Calculated properties

According to r2SCAN meta-GGA, Zr4Li3As5 (P-3m1) has a bulk elastic modulus of 97 GPa.
According to DFT (PBE), CrV3N4 (P-6m2) has a bulk elastic modulus of 339 GPa.
According to DFT (PBE), NiCu2Zn (P4/mmm) has a bulk elastic modulus of 145 GPa.
According to r2SCAN+rVV10, TlGeTe3 (R-3) has a bulk elastic modulus of 25 GPa.
At the DFT (PBE) level, SmVO4 (I41/amd) shows a bulk elastic modulus of 119 GPa. In experiments on SmVO4 (I41/amd), the bulk modulus is 129 GPa (powder, high-pressure X-ray diffraction in methanol-ethanol-water).
According to r2SCAN meta-GGA, InAg2Lu (Fm-3m) has a bulk elastic modulus of 92 GPa.
According to r2SCAN+rVV10, Ag2Sr2C12Se3 (P1) has a bulk elastic modulus of 92 GPa.
At the r2SCAN meta-GGA level, Cr2VSi6 (I4/mmm) shows a bulk elastic modulus of 205 GPa.
At the r2SCAN meta-GGA level, ThS2O8 (I-4m2) shows a bulk elastic modulus of 98 GPa.
At the r2SCAN meta-GGA level, MoH (P63/mmc) shows a bulk elastic modulus of 275 GPa.
At the DFT (PBE) level, Os2TaGa (Fm-3m) shows a bulk elastic modulus of 270 GPa.
According to r2SCAN+rVV10, orthorhombic Cu2GeSe3 (Imm2) has a bulk elastic modulus of 71 GPa.
According to r2SCAN+rVV10, HgCsBO3 (P-6) has a bulk elastic modulus of 41 GPa.
At the r2SCAN meta-GGA level, WFeP2 (P63/mmc) (no spin) shows a bulk elastic modulus of 232 GPa.
At the r2SCAN meta-GGA level, SrMn2Sb2 (P-3m1) shows a bulk elastic modulus of 45 GPa.
At the r2SCAN meta-GGA level, AlZnY (P6_3/mmc) shows a bulk elastic modulus of 76 GPa.
At the r2SCAN meta-GGA level, Ru7Sc4Ge2As4 (Fmm2) shows a bulk elastic modulus of 183 GPa.
According to r2SCAN meta-GGA, Al3Ni2Lu (P6/mmm) has a bulk elastic modulus of 128 GPa.
According to r2SCAN meta-GGA, HfUGd2N4 (R3m) has a bulk elastic modulus of 192 GPa.
At the r2SCAN meta-GGA level, SnTa5HfSb (Pmm2) shows a bulk elastic modulus of 179 GPa.
According to DFT (PBE), CuCoHf2 (Fm-3m) has a bulk elastic modulus of 142 GPa.
According to r2SCAN meta-GGA, barium cerate (Cmcm) has a bulk elastic modulus of 98 GPa.
At the r2SCAN+rVV10 level, thallium pyrovanadate (P-3m1) shows a bulk elastic modulus of 42 GPa.
At the r2SCAN meta-GGA level, WLi4O5 (I4/m) shows a bulk elastic modulus of 92 GPa.
According to DFT (PBE), TmNi2B2 (C2/c) has a bulk elastic modulus of 167 GPa.
At the r2SCAN+rVV10 level, RbI2Cl (P2_13) shows a bulk elastic modulus of 11 GPa.
At the r2SCAN+U level, V2O3 (C2/c) shows a bulk elastic modulus of 216 GPa. In experiments on V2O3 (α-Al2O3 type (trigonal), R-3c), the bulk modulus is 168.3 GPa (single crystal, 273 K, adiabatic, Hill average, ultrasonic pulse).
According to r2SCAN meta-GGA, Al2EuTe4 (I422) has a bulk elastic modulus of 27 GPa.
At the r2SCAN+rVV10 level, RbAuBr2 (R-3m) shows a bulk elastic modulus of 16 GPa.
At the r2SCAN meta-GGA level, lithium thiophosphate (P6_3mc) shows a bulk elastic modulus of 32 GPa.
At the r2SCAN+rVV10 level, ReHg3O6 (P-1) shows a bulk elastic modulus of 34 GPa.
According to r2SCAN meta-GGA, Ti3BC (R-3m) has a bulk elastic modulus of 155 GPa.